DFT results

beta-tin Si
functional: WC
volume per atom: 15.1 Å^3/atom
experiment: Si (Fd-3m): volume = 20.02 Å³/atom (diffraction)